Calculated properties

[HSE06] ordered Cd0.2Zn0.8S [Cm], neutral Cd interstitial, 30-atom supercell, referenced to the pure elements: formation energy = 4.06 eV
[PBEsol+DMFT] FeCoPtNi(11-20) slab [R3m], d_slab = 5.2 Å: long-time d-shell moment in the paramagnet (maximum over sites) = 2.777 Bohr magnetons, max. d-shell μ_inst = 2.937 Bohr magnetons
[r²SCAN+rVV10] CoPS [P21/c], (001) surface, 13.3 Å film: electron affinity χ = 5.00 eV
[PBEsol] VNi2Al3 [P4/mmm], (110) surface, 3.9 Å film: surface formation energy = 1.93 J m-2
[r2SCAN] BaMgAg [P4/nmm], neutral Ag vacancy, 24-atom cell: mean outward displacement of first-shell atoms from the defect site = 0.013 angstrom, largest displacement of a host atom = 0.093 angstrom
[r2SCAN] LiHfPtAl [F-43m], Zn replacing Al, 1/8 substitution (remark: doubtful): total spin moment m_s of the cell = 0.993 Bohr magnetons
[PBEsol] orthorhombic YTiO3, P replacing O (5-fold site), 1/24 substitution: ΔE_sub = 5.87 eV
[PET-OMat-S (machine-learned potential)] Pb4SnSeTe4 [R-3m], (11-20) surface, 4.5 Å film: surface formation energy = 0.15 J m-2
[TPSSh] LaY3Sc4O12 [Pm]: calculated largest energy gap near the Fermi level = 5.477 eV, calculated energy of the lowest unoccupied state relative to the highest occupied state = 5.477 eV
[r2SCAN] dihafnium silicide [I4/mcm], Ir replacing Si, 1/8 substitution: D(E) averaged from about 0.4 eV below to about 0.4 eV above E_F = 0.628 states/eV per atom
[HSE06] Nb5Mo4(10-10) slab [P-3m1], d_slab = 7.8 Å: WF = 3.75 eV
[PBEsol] AgInZrTe3 [P-1], S replacing Te (3-fold site), 1/18 substitution: a = 4.046 angstrom, b-axis lattice constant = 8.741 angstrom, cell parameter along the c axis = 9.882 angstrom, average distance from the dopant site to its 3 nearest neighbors = 2.523 angstrom, volume change per atom = -0.878 %
[AM05] Ti2TaGe2 [P4/mbm]: calculated E_g = 0.00 eV
[r2SCAN] Ba2Bi2NiTe2O12 [R-3]: magnetization M = 0.11 μB per atom
[HSE06] cubic barium disilicide, Sc replacing Ba, 1/8 substitution (remark: doubtful: it includes the strain energy of another functional's geometry): ΔE_sub = 1.29 eV
[HSE06] Co2ZnSn4(10-11) slab [R-3m], d_slab = 7.2 Å (remark: doubtful: it includes the strain energy of another functional's geometry): surface formation energy = 0.97 J m-2
[vdW-DF-cx] Ir3Ni [P4/mmm]: D(E) averaged from about 0.2 eV below to about 0.2 eV above E_F = 1.121 states/eV per atom, average band velocity magnitude at E_F = 4.029 10⁵ m/s
[mBEEF] RbLi2F3(100) slab [Immm], d_slab = 5.8 Å: calculated min. direct gap = 6.336 eV
[N12] Y2Ni3AlSi4 [P-4m2], neutral Si-site vacancy (site 1 of 3), 30-atom supercell, referenced to the pure elements (remark: doubtful: it includes the strain energy of another functional's geometry): formation energy = 2.93 eV
[LDA] ZrCoNiSn [F-43m], (110) surface, 11.0 Å film: WF = 4.21 eV
[HSE06] In2GaP2As [Cm], Si replacing P (site 2 of 4), 1/12 substitution: calculated largest energy gap near the Fermi level = 0.990 eV, calculated energy of the lowest unoccupied state relative to the highest occupied state = 0.000 eV
[r²SCAN+D4] AsSeCl [P63mc], ultrathin sheet, layer number N = 1 (remark: doubtful): VBM depth below vacuum = 7.04 eV
[DD-r²SCANH] clinopyroxene magnesium metagermanate [C2/c]: calculated largest energy gap near the Fermi level = 6.456 eV, calculated energy of the lowest unoccupied state relative to the highest occupied state = 6.456 eV [expt.: MgGeO3 (Pbca): optical gap 5.68 eV (polycrystal, 295 K, diffuse reflectance)]
[PBEsol] arsenopyrite-type iridium pernitride, Te replacing Ir, 1/16 substitution: ΔE_sub = 3.49 eV